Calculated properties

| Compound | Symmetry | System | Functional | Result | measured |
|---|---|---|---|---|---|
| CrO4Tl3 | P2_1 | bands: r2scan | constrained RPA (on r²SCAN's bands without spin) | constrained-RPA on-site interaction U for the frontier d manifold 2.6 eV; constrained-RPA Hund's rule coupling in the frontier d manifold 0.33 eV; cRPA U/W ratio of the frontier d bands 5.98; ion-to-ion electron-transfer cost over the orbitals' spread due to hopping 3.96 | - |
| Mn3WO6 | R3 | - | DFT (PBE) | maximum on-site magnetic moment 3.93 μ_B; net magnetization 0.00 T; energy gain of the FM state over the most stable alternative spin configuration -119 meV per magnetic atom | ordered moment 4.4 μB (Ni3TeO6-type, for Mn, 5 K, neutron powder diffraction) |